Calculated properties

r2SCAN meta-GGA predicts that ordered PbS₀.₉Se₀.₁ (space group #12) ([001] axis strained uniaxially by +4.5%) (remark: doubtful: the cell's symmetry or starting geometry may have kept it from a lower structure) has an energy difference ΔE with respect to the unstrained lattice of 10.38 meV atom⁻¹ and a uniaxial stress (tension positive) of 2.814 GPa. GGA-PBE gives MgMnZnN3 (space group Cc) (-2.4% biaxial strain in the (100) plane) a net spin moment of 0.32 μB/atom. GGA-PBE gives intermetallic RhCo (space group #187) (remark: doubtful) a D(E) averaged from about 0.2 eV below to about 0.2 eV above EF of 1.133 states/eV per atom and an out-of-plane (c-axis) ρλ product of 5.782 10⁻¹⁶ Ω m². GGA-PBEsol predicts that Li (space group Fm-3m) (remark: doubtful: the k-mesh, or the interpolation on it, may be too coarse) has a crystallographic density Dx of 0.571 g cm⁻³, a mean nearest-neighbour distance of 3.056 Å, a lattice parameter a of 4.322 Å and a minimum Li–neighbor distance d_min of 3.056 Å. Experiment gives it a density of 0.5445 g/cm³ (ccp, 78 K) and a = 4.379 Å (β, fcc). PW91 gives intermetallic W₂PtGa₅ (space group #123) a D(E) averaged from about 0.2 eV below to about 0.2 eV above EF of 0.536 states/eV per atom. Tersoff (force field) gives ordered Si₀.₁₂₅Ge₀.₈₇₅ (space group #156) (remark: without LO-TO splitting) a top zone-centre optical mode of 424 cm⁻¹. GGA-PBEsol gives HfCoNiSi2 (space group I-4m2) (+0.5% uniaxial strain along [110]) a V/N of 13.1 Å^3/atom. PBE+D3 predicts that AlAsGa₃P₃ (space group #8) has a V/N of 21.3 Å^3/atom. GGA-PBEsol gives tungsten platinum silicide (W₂PtSi₅) (space group #123) a D(E) averaged from about 0.2 eV below to about 0.2 eV above EF of 0.705 states/eV per atom. r2SCAN meta-GGA predicts that cesium lanthanum tin oxide (CsLaSn₂O₆) (space group #121) (remark: doubtful) has an orientationally averaged effective hole mass (harmonic average) of 1.983 mₑ. optB86b-vdW gives gamma-sodium ferrite (P212121 before optimization) (remark: not the ground state) a net spin moment of 1.24 μB/atom. Experimentally, NaFeO2 (R-3m) has a saturation moment per atom of 1.25 μB (in a saturating field, pulsed-field magnetization to 25 T). GGA-PBEsol predicts that BiSSbTe₂ (space group #6) (biaxial ε∥ = +1.5%, (001) plane) has a V/N of 30.9 Å^3/atom. PBE+D3(BJ) predicts that Hf₂S₄Se₂Ti (space group #164) (remark: doubtful) has a unit-cell parameter c of 17.36 Å. GGA-PBEsol gives wurtzite aluminum monophosphide (remark: without LO-TO splitting) a top zone-centre optical mode of 433 cm⁻¹. GGA-PBE predicts that LiNbO3-type zinc metatitanate ([11̄00] axis strained uniaxially by +1%) has a lattice parameter a of 5.173 Å, a unit-cell parameter c of 13.91 Å, a crystallographic density Dx of 5.019 g cm⁻³, a mean nearest-neighbour distance of 1.901 Å, a minimum first-shell coordination distance d_min of Ti of 1.863 Å and a maximum first-shell Ti–neighbour separation r_max of 1.877 Å. In the lab, unstrained ZnTiO3 (R3c) shows a = 5.095, c = 13.718 Å (powder X-ray diffraction). In the lab, unstrained ZnTiO3 (R-3) shows a density of 5.12 g/cm³ (298 K). PET-OMAD-S (machine-learned potential) predicts that intermetallic AuAg₁₂In₃ (space group #47) ([010] axis strained uniaxially by +1.6%) has a V/N of 17.5 Å^3/atom.